{"formula": "ZrNiAuSi₂", "sg": "I-4m2, No. 119", "xc": "AM05", "formation enthalpy [eV/atom]": -0.61}
{"formula": "FeTi₂Si₂", "sg": "Immm, No. 71", "case": "under +4.5% shear between [001] and [010]", "xc": "r2SCAN+rVV10", "DOS within ~0.2 eV of EF [states/eV per atom]": 0.687}
{"formula": "Ca₂AuO₂Cl", "sg": "R-3m, No. 166", "xc": "rSCAN", "calculated bandgap [eV]": 3.34}
{"formula": "C₁₈H₁₆N₂O₄", "sg": "P-1, No. 2", "case": "at a pressure of 1.5 GPa", "xc": "r2SCAN+D3(BJ)", "remark": "doubtful", "hole effective mass (harmonic mean over directions) [m_e]": 3.921}
{"formula": "HgGa₄As₄Se", "sg": "R3m, No. 160", "xc": "PBEsol", "atomic volume [A^3/atom]": 23.7}
{"formula": "SnS (tin(II) sulfide)", "sg": "Pm-3m, No. 221", "xc": "HSE12", "calculated bandgap [eV]": 0.00, "measured": "SnS (Pnma): band gap = 1.01 eV (powder, diffuse reflectance spectroscopy)"}
{"formula": "Rb₂AgCrI₆", "sg": "P-3m1, No. 164", "case": "magnetic moments reversed on every other (10-10) plane", "xc": "PBEsol", "total magnetic moment per atom [μB per atom]": 0.00}
{"formula": "Co₃Pt₂PdNi₂", "sg": "Pmmm, No. 47", "case": "uniaxial strain ∥ [001]: +2.4%", "xc": "rSCAN", "DOS within ~0.2 eV of EF [states/eV per atom]": 0.817, "spin polarisation of the electronic states near the Fermi level [%]": -63.87, "largest on-site spin moment [Bohr magnetons]": 2.142}
{"formula": "orthorhombic perovskite magnesium metatitanate", "sg": "Pnma, No. 62", "xc": "PBEsol", "GH [GPa]": 111.7, "E_VRH [GPa]": 281.2, "ν (Hill average)": 0.258, "speed of sound (longitudinal, polycrystalline) [km s⁻¹]": 9.174, "transverse wave speed cT in a polycrystalline solid [km s⁻¹]": 5.237, "measured": "MgTiO3 (ilmenite structure, R-3): longitudinal speed of sound = 8.38 km/s (polycrystal), transverse speed of sound = 4.49 km/s (polycrystal)"}
{"formula": "As₂SO₂", "sg": "C2, No. 5", "case": "+4.5% biaxial strain in (001), no Poisson relaxation", "xc": "rev-vdW-DF2", "electron band mass [m_e]": 0.90}
{"formula": "Sn3Ge3Se5Te", "sg": "P4mm", "xc": "AM05", "atomic volume [A^3/atom]": 25.1}
{"formula": "Sb₃As₅O₁₄", "sg": "P-1, No. 2", "xc": "GW (G0W0@PBEsol)", "calculated direct gap Eg,dir [eV]": 3.809}
{"formula": "VHf₃S₄Te₄", "sg": "P3m1, No. 156", "xc": "HSE06", "remark": "doubtful: it includes the strain energy of another functional's geometry", "formation enthalpy [eV/atom]": -1.25}
{"formula": "IrCoAl₂", "sg": "P4/mmm, No. 123", "xc": "PBEsol", "atomic volume [A^3/atom]": 12.4}
{"formula": "BaSrLaTaO₆", "sg": "Cm, No. 8", "xc": "mBJ", "electron band mass [m_e]": 1.45}
{"formula": "Pb4N2BrI", "sg": "R-3m", "xc": "MACE-MPA-0 (machine-learned potential)", "formation enthalpy [eV/atom]": 0.06}